crystal	symmetry	case	theory	remark	result	expt.
ZnSe (zinc selenide)	P63mc	on the lattice of ZnS	PBE	without LO-TO splitting	highest optical phonon frequency at Γ 263 cm^-1	unstrained ZnSe (zinc blende, F-43m): highest zone-centre phonon 205 cm⁻¹ (powder, 300 K, Raman scattering)
MgZnO2	P3m1	P3m1 order with 17% unlike pairs	PBEsol+D3(BJ)	doubtful: it includes the strain energy of another functional's geometry	ΔE relative to the P3m1 ordered structure (33% unlike pairs) 2.247 meV per atom	-
Na2TiMoO6	R3	-	PBEsol	-	formation energy from the elements -2.35 eV/atom	-
Fe-Co-Mn compound Fe4CoMn	Pm	-	PET-OMat-S (machine-learned potential)	-	formation energy from the elements 0.03 eV/atom	-
TiVWGe6 (titanium vanadium tungsten germanide)	P2	-	PBE	-	DOS near EF (about ±0.2 eV) 0.468 states/eV per atom	-
Sn3Si2GeSe12	P2	at 2.5 GPa	PBEsol	doubtful	hole effective mass (harmonic mean over directions) 0.551 mₑ	-
LaSi2TaO8	I-4m2	-	HSE06@PBE	-	calculated Eg^dir 5.032 eV	-
Mn	Fm-3m	started as Fmmm	PBEsol	-	total density of states (TDOS) at EF 1.451 states/eV per atom; average Fermi velocity 4.147 10⁵ m/s; energy relative to fcc 0.00 meV per atom	-
HfSi3O8	Fmm2	at 3 GPa	PBEsol	-	lattice parameter a 5.433 Å; lattice parameter b 12.84 Å; lattice parameter c 13.68 Å; crystal density 2.720 g/cm^3; mean NN distance 1.630 Å	-
Mn6TaPtN2 (manganese tantalum platinum nitride)	P4/mmm	on the lattice of Mn6RuPtN2	PBE	doubtful	mean NN distance 2.094 Å; avg. NN distance at the Ta site (12 neighbors) 2.696 Å	-
zinc-blende SnGe	-	at 4 GPa	PET-OMat-S (machine-learned potential)	-	cell volume per atom 27.9 Å³/atom	-
CaRuO2Te	P4/mmm	-	PBE	-	DOS near EF (about ±0.2 eV) 0.669 states/eV per atom	-